Within r²SCAN, MgZrSe2 in P63/mmc is found to have a density of 5.60 g/cm³ and a cohesive energy of 4.55 eV/atom.
Within G0W0 from r2SCAN (with r2SCAN's spin-orbit coupling added), trigonal Ge1 I2 La2 in P-3m1, #164 is found to have a calculated least direct gap by G0W0 with spin-orbit coupling of 0.72 eV and a calculated excess of the least direct gap over the band gap by G0W0 with spin-orbit coupling of 0.17 eV.
rhombohedral Hg1 Ni3 S2 Sn1 in R-3m, #166 was studied in r²SCAN, where its volume equals 16.5 Å³ per atom.
Experimentally, Cu1 Hf1 Na1 Se3 (P21/m) has a band gap of 1.3 eV (powder, diffuse reflectance). orthorhombic Cu1 Hf1 Na1 Se3 in Cmcm, #63 was studied in HSE, where its calculated least direct gap equals 1.13 eV, its density equals 6.28 g/cm³ and its energy above competing phases equals 18 meV/atom.
Measurements on V2O5 (Pmmn) find a refractive index of 2.42. Within r2SCAN, of the electrons alone, at long wavelengths, tetragonal divanadium pentoxide in P4/nmm, #129 is found to have a birefringence of 0.523 and a refractive index of 2.349.
hexagonal Be1 Ni1 Zr1 in P63/mmc, #194 was studied in r²SCAN, where its density equals 6.32 g/cm³, its cohesive energy equals 5.03 eV/atom and its states at Fermi level equals 0.766 per eV per atom.
Within HSE, Ba2PI in R-3m is found to have a calculated least direct gap of 1.98 eV.
Within PBEsol, for the best-conducting or the mean polarisation, orthorhombic Cd2 Mg1 Sr2 in Immm, #71 (wavelength: 350, thickness: 10) (remark: above a zero of ε1 at 2.51 eV that is too damped to count) is found to have an energy of the lowest plasmon for the best-conducting or the mean polarisation of 8.10 eV.
tetragonal P1 S1 Sc1 Zr1 in P4/mmm, #123 was studied in r²SCAN, where its density equals 4.55 g/cm³, its energy above competing phases equals 64 meV/atom, its cohesive energy equals 5.79 eV/atom and its states at Fermi level equals 0.48 per eV per atom.
In the lab, Ge2Sb2Te5 (hexagonal) shows an optical gap of 0.5 eV (indirect, r = 2, approximate, Tauc plot). Within GW (G0W0 from r2SCAN), rhombohedral GST225 in R-3m, #166 (start: r²SCAN) is found to have a calculated band gap of 0.71 eV.
rhombohedral indium selenochloride in R3m, #160 was studied in HSE, where its calculated least direct gap equals 2.51 eV.
hexagonal H1 S1 Sc1 in P-6m2, #187 was studied in r2SCAN+D4, where its holes' least distance to the next band, among the states near their edge equals 1.70 eV, its hole mass in the lightest direction equals 0.12 mₑ, its hole mass in the heaviest direction equals 0.93 mₑ and its holes' distance to the next band at their edge equals 1.78 eV.
tetragonal Li5 Pt2 in P4/mbm, #127 was studied in r2SCAN+rVV10, where its calculated band gap equals 0.00 eV.
PdSbPo in Pca21 was studied in r2SCAN+rVV10, where its density equals 9.71 g/cm³, its cohesive energy equals 3.53 eV/atom and its states at Fermi level equals 0.435 per eV per atom.
Within isotropic Eliashberg theory in PBEsol, CaSn in Cmcm is found to have a superconducting temperature by isotropic Eliashberg theory of 0.2 K.
Within HSE, Na2CO3 in C2/c is found to have a calculated band gap of 5.53 eV.
Within an optimally tuned hybrid, NiSi3P4 in P-43m is found to have a calculated band gap of 0.76 eV.
Within HSE, trigonal Be1 H1 Li2 Sb1 in P3m1, #156 is found to have an energy of formation of -0.31 eV per atom.
monoclinic Bi2 Cl4 Hg1 Se2 in C2/m, #12 was studied in GGA-PBEsol, where its net moment equals 0.00 μB per atom.
Within r²SCAN, rhombohedral H6 Mg2 Os1 in R-3, #148 is found to have an energy of formation of -0.40 eV per atom.
Within r2SCAN+rVV10, cubic Cs2 I6 Re1 in Fm-3m, #225 is found to have a volume of 41.1 Å³ per atom.
ScTeCl in C2/m was studied in r2SCAN+rVV10, where its energy of formation equals -1.86 eV per atom.
hexagonal C1 Cl1 O3 Y1 in P-6m2, #187 was studied in r²SCAN, where its density equals 2.82 g/cm³, its energy above competing phases equals 34 meV/atom and its cohesive energy equals 6.03 eV/atom.
Y5Ac4Rh3Au3 in R3 was studied in r2SCAN, from the Fermi surface, where its mean plasma frequency equals 1.56 eV.